First-principles data

Task: estimate the r²SCANh result for La2Nb2N5Cl in Imm2.
Answer: mean atomic volume 15.0 Å^3/atom

Q: What does r2SCAN meta-GGA give for BeB2O4 in Cc (non-spin-polarized)?
A: The mean atomic volume is 7.1 Å^3/atom.

Q: What does r2SCAN meta-GGA give for CoCr5S8 in P2/m?
A: The mean atomic volume is 16.3 Å^3/atom.

Task: estimate the r²SCAN+rVV10 result for CsAgCrF6 in Imma.
Answer: mean atomic volume 15.9 Å^3/atom

Q: What does r²SCAN+U+rVV10 give for WF3 (tungsten(III) fluoride) in Pnma?
A: The mean atomic volume is 14.1 Å^3/atom.

Task: estimate the DFT (PBE) result for Sc4B5C11 in Pm.
Answer: mean atomic volume 9.0 Å^3/atom

Q: What does PBE0 give for zircon-type lutetium orthophosphate?
A: The mean atomic volume is 11.6 Å^3/atom.
In the lab, it shows a volume of 11.40 Å³/atom (diffraction).

Q: What does r2SCAN meta-GGA give for BaPtSn in P213?
A: The mean atomic volume is 30.4 Å^3/atom.

Task: estimate the r²SCAN+rVV10 result for TiBe2ZnGe2 in P4mm.
Answer: mean atomic volume 13.7 Å^3/atom

Q: What does r²SCAN+U give for LiCr2AsO6 in R3?
A: The mean atomic volume is 9.4 Å^3/atom.

Task: estimate the r²SCAN+U+rVV10 result for MnNbBr6 in P-31m.
Answer: mean atomic volume 29.5 Å^3/atom

Task: estimate the r2SCAN meta-GGA result for Pd3Tl2BiS in R3m.
Answer: mean atomic volume 21.2 Å^3/atom